Calculated properties

| Crystal | Symmetry | Functional | B$_0$ [GPa] | experiment |
|---|---|---|---|---|
| HfGeS3 | Pnma | r2SCAN+rVV10 | 28 | - |
| RuB$_2$ (ruthenium diboride) | P6/mmm, No. 191 | r2SCAN | 299 | RuB2 (Pmmn): bulk modulus 281 GPa (X-ray diffraction under pressure) |
| Fe3Al2Ge | P-3m1 | r2SCAN | 115 | - |
| NaNiB3O7 | Cmme | r2SCAN+U | 177 | - |
| PSSc$_2$ | R$\bar{3}$m, No. 166 | r2SCAN | 102 | - |
| Ir$_2$NdP$_2$ | P4/nmm, No. 129 | r2SCAN | 195 | - |
| Mn$_2$SiO$_4$ (dimanganese silicate) | Pnma, No. 62 | r2SCAN+U | 129 | bulk modulus 128.8 GPa (ultrasonic resonance) |
| Ba$_2$Mn$_3$O$_7$Y | Pmmm, No. 47 | PBEsol | 131 | - |